ScInAlN3 (space group I4mm) was studied in PBEsol (remark: doubtful), where its mean electron mass equals 0.30 electron masses.

Within BLYP+D3(BJ), GaAlO$_3$ (space group Cm) is found to have a mean electron mass of 0.33 electron masses.

Within mBJ, Zn2SSe (space group P3m1) is found to have a mean electron mass of 0.24 electron masses.

Within r2SCAN, calcite-type GaBO3 (space group R-3c) (+3% biaxial strain in the (10-10) plane, other dimensions held) is found to have a mean electron mass of 0.51 electron masses.

CSi$_3$O$_8$ (space group P3m1) was studied in PBEsol, where its mean electron mass equals 0.61 electron masses.

In$_8$GeSiO$_{16}$ (space group P-1) (at 4 GPa) was studied in PBEsol, where its mean electron mass equals 0.21 electron masses.

Within LDA, ordered Sc$_{0.75}$In$_{0.25}$N (space group Cmmm) (+2.4% biaxial strain in (001), no Poisson relaxation) is found to have a mean electron mass of 0.27 electron masses.

defect chalcopyrite cadmium selenogallate was studied in PBE+U, where its mean electron mass equals 0.14 electron masses. When it is measured, the electron mass is 0.14 m_e (single crystal, 13 K, analysis of measured exciton spectra).

erniggliite (Tl$_2$As$_2$SnS$_6$) was studied in GLLB-SC, where its mean electron mass equals 0.41 electron masses.

Within GLLB-SC, ordered GeSe$_{0.5}$Te$_{0.5}$ (space group Cm) (39% unlike-species pairs, Cm ordering) (remark: doubtful) is found to have a mean electron mass of 0.23 electron masses.

Within PBEsol, Ta2O5 (space group Pmmn) is found to have a mean electron mass of 0.41 electron masses.

Within GFN1-xTB (tight binding), a sheet of Mo2SeS3 (-1.6% uniaxial strain along a shortest lattice vector) is found to have a mean electron mass of 0.56 electron masses.

Within rev-vdW-DF2, clinopyroxene MgGeO3 (space group C2/c) (at 6 GPa) is found to have a mean electron mass of 0.36 electron masses.

Within PBE, Pb$_3$ZrTi$_2$O$_9$ (space group P4/mmm) is found to have a mean electron mass of 0.77 electron masses.

Within r2SCAN+D3(BJ), gallium monosulfide (space group R3m) is found to have a mean electron mass of 0.43 electron masses.

PbHfO$_2$S (space group P4/mmm) (in the BaHfO$_2$S lattice) was studied in PBEsol, where its mean electron mass equals 0.18 electron masses.

In$_6$AlP$_4$As$_3$ (space group R3m) was studied in LDA (remark: doubtful: the gap is so narrow that the bands may be inverted), where its mean electron mass equals 0.03 electron masses.

Within vdW-DF-cx, ordered Sn$_{0.25}$Ge$_{0.75}$O$_2$ (space group Immm) is found to have a mean electron mass of 0.17 electron masses.

A 2D slab of ordered Cd$_{0.5}$Zn$_{0.5}$Cl$_2$ (both in-plane lattice constants changed by +2.4%) was studied in LDA, where its mean electron mass equals 0.42 electron masses.

Within PBEsol, yttrium monoaluminate (space group Imma) (under biaxial strain of +2% in the (001) plane) is found to have a mean electron mass of 0.80 electron masses.

Within PBE, YSc$_6$InN$_8$ (space group C2/m) (uniaxial [001] strain of +2.4%) is found to have a mean electron mass of 0.29 electron masses.

Within vdW-DF-cx, orthorhombic magnesium germanium nitride (space group Pna2$_1$) (under biaxial strain of +3% in the (001) plane) is found to have a mean electron mass of 0.23 electron masses.

Within rev-vdW-DF2, ordered Ge$_{0.5}$Si$_{2.5}$N$_4$ (space group Pm) (-3% biaxial strain in (010), no Poisson relaxation) is found to have a mean electron mass of 0.50 electron masses.

PbSrTi$_2$O$_6$ (space group P4mm) was studied in PBE (remark: doubtful), where its mean electron mass equals 0.71 electron masses.